First-principles data

We ran r2SCAN+rVV10 on Th2N2Te (space group P-3m1) and found that its formation enthalpy is -2.0 eV per atom.
When threefold F in ZrO2 at Δμ(O) = −1.6 eV is calculated with HSE06 (remark: Fermi level 2 eV below the conduction edge), the defect formation energy (DFE) is 0.262 eV.
When monoclinic TlGaF4 (space group C2/c) is calculated with r2SCAN+rVV10, the volume per atom is 14 A^3/atom.
When orthorhombic BaZn2O3 (space group Pna2_1) is calculated with r²SCAN, the mass density is 5.92 g/cc, the energy above the lowest-energy combination of other phases is 7 meV/atom and the cohesive energy per atom is 4.30 eV per atom.
We ran PBE on tetragonal Nb5As4 (space group I4/m) and found that its volume per atom is 19 A^3/atom.
We ran r2SCAN on GaSe, doped with 10^17.45 cm⁻³ Zn, grown at 750 °C with anion share 1 (remark: in holes, at the solubility limit) and found that its log₁₀(doping limit/cm⁻³) is 17.25.
When TlCu3Se2 (space group C2/m) is calculated with HSE06, the calculated direct band gap is 0.92 eV.
We ran r2SCAN+rVV10 on rhombohedral LiAgF6 (space group R-3) and found that its formation enthalpy is -1.5 eV per atom.
We ran PBEsol on AlGa2InSb4 (strain: −1%) and found that its energy relative to the phase-separated binaries is 12.7 meV/atom.
When cubic SrPd3 (space group Pm-3m) is calculated with r²SCAN, the G is 29 GPa and the elastic modulus (E) is 78 GPa.
When the (0001) surface of Mo3O2S6 (space group P321) is calculated with r2SCAN+D4, the surface energy is 0.1 J/m².
We ran DD-RSH-CAM with spin-orbit coupling on orthorhombic SrSbF5 (space group Pbcm) and found that its calculated difference between the lowest direct and fundamental band gaps (E_dir − Eg) in DD-RSH-CAM is 0.19 eV.
We ran r²SCAN on orthorhombic Rh2In2Sn (space group Immm) and found that its volume per atom is 19 A^3/atom.
When B2 ScZn (space group Pm-3m) is calculated with PBE, the volume per atom is 19 A^3/atom. Experiment gives it a volume of 18.80 Å³/atom (diffraction).
We ran r²SCAN on CaTm2HfS6 (space group R3) (remark: 4f moments left out) and found that its net magnetization is 0.0 μ_B/atom.
When 6R-TaSe2 is calculated with r2SCAN+rVV10, the net magnetization is 0.1 μ_B/atom.